Computed values

orthorhombic MoB4 (110) (Immm), 10.1 Å thick film; revPBE; vacuum work function: 4.92 eV
monoclinic AlGa3In2As6 (Pm), V_In^{0} (site 1 of 2), supercell size: 24 atoms; PBEsol; average nearest-neighbor outward relaxation at the defect site: -0.316 Å; greatest distance moved by any host atom: 0.455 Å
WC-type MoP (11-20), 8.1 Å thick film; PBE; vacuum work function: 4.54 eV
delta-WN (P-6m2), (11-20) surface, 7.2 Å film; PBE; vacuum work function: 4.53 eV; vs expt.: WN (phase not stated): work function 5 eV (capacitor top electrode material)
orthorhombic Cu2CoTi (110) (Pmmm), 6.5 Å thick film; PBE (remark: doubtful); net magnetic moment μ: 0.23 μB/atom
PbAl2SnO6 (R3); MACE-MPA-0+D3(BJ) (machine-learned potential); modulus of rigidity (Hill average): 78.00 GPa; VRH Young's modulus: 202.5 GPa; elastic constant C11: 332.3 GPa; elastic constant C12: 142.4 GPa; elastic constant C13: 73.58 GPa; elastic constant C33: 279.0 GPa
MgSnGe4O6 (Pmm2); r²SCAN+rVV10 (remark: doubtful: the cell and its end members may not have kept one structure); energy of mixing ΔE_mix (reference states: MgSn5O6 and MgGe5O6, both in space group Pmm2): -0.763 meV/atom
CrF3 (R-3c), Zn substituting for Cr, 25% Zn; optB88-vdW; total spin magnetic moment of the cell: 8 μ_B; largest atomic spin magnetic moment: 2.551 μ_B
monoclinic CoAsP (P21); PBE; formation energy from the elements: -0.40 eV/atom
orthorhombic ZnLiSb (Pmmn), Sr_Li, doped at 1 in 8, biaxially strained by +0.5% in the (100) plane; PBE; unit-cell edge length a: 4.506 Å; unit-cell edge length b: 4.329 Å; c-axis lattice parameter: 6.815 Å; average bond length at the dopant site (9 nearest neighbors): 3.221 Å; change in cell volume per atom: 4.835 %
WC-type NbN, V_Nb^{0}, N-rich case, periodic cell with 36 atoms; PW91 (remark: doubtful: it includes the strain energy of another functional's geometry); E_form: 0.31 eV
1T-TiSe2 (P-3m1), freestanding sheet, layer count 1; LDA; vacuum work function: 5.58 eV
Y2C electride (11-20), 7.2 Å thick film; r2SCAN; density of states N(E) averaged over approximately E_F ± 0.2 eV: 0.738 states/eV per atom
trigonal ordered Mg0.5Zn0.5Se (P3m1), V_Zn^{0}, 36-atom supercell, referenced to the pure elements; PET-OMat-S+D3(BJ) (machine-learned potential); E_form: 3.36 eV
orthorhombic Sn3PbO8 (Cmmm), V_O^{0} (site 3 of 3), supercell size: 24 atoms; PBEsol; computed width of the largest electronic gap close to E_F: 0.851 eV; computed electronic gap between occupied and empty levels: 0.851 eV
Ta2Co4AlAg (Cmmm); PET-OMat-S (machine-learned potential); atomic volume: 13.5 Å^3/atom
orthorhombic MoW2 (Fmmm); PBEsol; unit-cell edge length a: 3.146 Å; unit-cell edge length b: 4.454 Å; c-axis lattice parameter: 13.36 Å; ρ: 16.45 g/cc; mean NN distance: 2.723 Å; smallest interatomic separation: 2.723 Å
AgGaO2 (P3m1); SevenNet-0 (machine-learned potential); lowest q = 0 optical phonon frequency ν_opt (minus sign if imaginary): 32.76 cm⁻¹
cubic ZnTe (110) (F-43m), 8.5 Å thick film; PET-OMat-S (machine-learned potential); surface energy γ: 0.23 J m⁻²; vs expt.: surface energy 0.56 J/m² ((110) face, fracture energy, fracture experiments)
BiInBr6, neutral Bi-on-In antisite in a sheet, under +2.4% of biaxial strain in its plane, 32-atom cell; HSE06; electron affinity (EA): 3.79 eV
LaNi2SnSi (I4mm), (100) surface, 4.3 Å film; PBE; mean NN distance: 2.415 Å; slab thickness d between the centres of the outermost atoms: 3.697 Å; smallest interatomic separation: 2.264 Å
trigonal Sc2GeSb2Se7 (P-3m1), I_Se (next to 6 Sb), I doping level: 14.3%; rev-vdW-DF2; unit-cell edge length a: 3.918 Å; c-axis lattice parameter: 23.71 Å; average bond length at the dopant site (6 nearest neighbors): 3.413 Å; change in cell volume per atom: 3.792 %
trigonal Sc3In4GaBAl3N12 (P3); PBEsol; longitudinal sound speed in the polycrystalline material: 7.068 km s⁻¹; polycrystalline shear wave velocity: 3.643 km s⁻¹; Θ_D (elastic): 523.4 K
hexagonal GaSe (10-10) (P63/mmc), 6.5 Å thick film; PBE; surface energy γ: 0.27 J m⁻²
tetragonal ordered LiBa0.5Sr0.5F3 (P4/mmm), Cd_Li, Cd doping level: 25%; PBE; total spin magnetic moment of the cell: 0.993 μ_B; largest atomic spin magnetic moment: 0.177 μ_B
wurtzite AlP (P63mc), (11-20) surface, 11.7 Å film; PBE; computed minimum direct band gap: 1.885 eV; vs expt.: bulk AlP (F-43m): smallest direct gap 3.62 eV (experimental value from Madelung's handbook)
rock salt AgCl (001), 16.8 Å thick film; MACE-MPA-0+D3(BJ) (machine-learned potential); surface energy γ: 0.37 J m⁻²
MnP-type PtGe (010), 3.7 Å thick film; PBEsol; surface energy γ: 0.93 J m⁻²
δ-SnAu (10-10) (P63/mmc), 11.5 Å thick film; r²SCAN+D3(BJ)-ATM; density of states N(E) averaged over approximately E_F ± 0.2 eV: 0.497 states/eV per atom
monoclinic ordered Hf0.5Zr0.5O2 (Pc), F_O (site 4 of 4), on 1 of 16 sublattice sites; PBEsol; energy of substitution: 1.30 eV
rhombohedral ordered YSc0.5In0.5N2 (11-20) (R-3m), 8.3 Å thick film; PET-OMAD-S (machine-learned potential); surface energy γ: 2.21 J m⁻²
thortveitite-type In2Ge2O7 (110) (C2/m), 5.2 Å thick film; PBE0@PBE; electron affinity (EA): 5.11 eV